First-principles data

- RhSn (P6<sub>3</sub>/mmc): the RPA on formation and cohesion (on PBEsol's orbitals) (remark: from white Sn) formation energy by the RPA -0.52 eV per atom
- CrTi<sub>2</sub>Te<sub>4</sub> (C2/m): r2SCAN energy of formation -0.7 eV/atom
- thortveitite-type Ca<sub>2</sub>As<sub>2</sub>O<sub>7</sub>: r2SCAN+rVV10 density 3.63 g/cm³, energy above competing phases 21 meV/atom, cohesive energy 5.08 eV/atom
- CaTe<sub>2</sub> (Pnnm): PBE density 4.33 g/cm³, energy above competing phases 118 meV/atom, cohesive energy 3.23 eV/atom
- hexagonal MnCoSi: r2SCAN energy of formation -0.4 eV/atom
- RbCo<sub>2</sub>F<sub>6</sub> (F-43m), transition: Curie: r2SCAN+U fit to orders mean-field Curie temperature by the fit to orders 401 K
- FeCoIr<sub>2</sub> (P4mm): r2SCAN (remark: the magnetic order is undecided) largest atomic moment 3.08 μB, magnetisation 1.19 T, size of the spin polarisation at Fermi level 18 %, lead of parallel spins over the best other order 3 meV per magnetic atom
- Hf<sub>2</sub>ZrGeO<sub>8</sub> (I-42m): r2SCAN density 8.27 g/cm³, energy above competing phases 13 meV/atom, cohesive energy 7.04 eV/atom
- rock-salt EuSe (Fm-3m): r2SCAN+U, with Eu²⁺ and U = 5 eV band gap with the 4f electrons by r2SCAN+U 0.66 eV
- SrPa<sub>2</sub>O<sub>6</sub> (C2/c): HSE06 theoretical band gap 4.7 eV
- Fe2OBr4 (P-1), element: Fe: PBEsol+U+V (U and V by linear response) largest moment of an atom by PBEsol+U+V 3.42 μB
- Cu3Au-type TiIr<sub>3</sub>: r2SCAN net moment 0.0 μB/atom
- Cs<sub>3</sub>CoCl<sub>5</sub> (I4/mcm): r2SCAN+U+rVV10 energy of formation -1.9 eV/atom
- LaNi<sub>2</sub>SbO<sub>6</sub> (C2/m): r2SCAN+rVV10 density 5.91 g/cm³, energy above competing phases 61 meV/atom, cohesive energy 5.40 eV/atom
- Mn2RhBe3 (P63/mmc): r2SCAN theoretical band gap 0.0 eV
- high-temperature cubic RbClO<sub>4</sub>: r2SCAN volume 18 Å³/atom; vs experiment: volume 18.65 Å³/atom (diffraction)
- BiGeSbO<sub>6</sub> (P312): HSE06 net moment 0.0 μB/atom
- Al<sub>3</sub>PSe<sub>3</sub> (C222<sub>1</sub>): DD-RSH-CAM with spin-orbit coupling theoretical band gap 2.7 eV
- Rh2NbGa (Fm-3m): PBE energy of formation -0.5 eV/atom
- Hg<sub>9</sub>Cd (R32): r2SCAN density 11.72 g/cm³, cohesive energy 0.51 eV/atom, states at Fermi level 0.081 per eV per atom
- Ba<sub>4</sub>Ta<sub>2</sub>O<sub>9</sub> (P6<sub>3</sub>/mmc): r2SCAN volume 18 Å³/atom; vs experiment: Ba4Ta2O9 (P63/m): volume 17.83 Å³/atom (diffraction)
- NaBiTe<sub>2</sub> (R-3m): PBE energy of formation -0.5 eV/atom
- V2O5 (C2/m): r2SCAN+rVV10 bulk modulus 55 GPa; vs experiment: V2O5 (Pmmn): bulk modulus 50 GPa
- Na<sub>3</sub>GaH<sub>6</sub> (Cc): r2SCAN net moment 0.0 μB/atom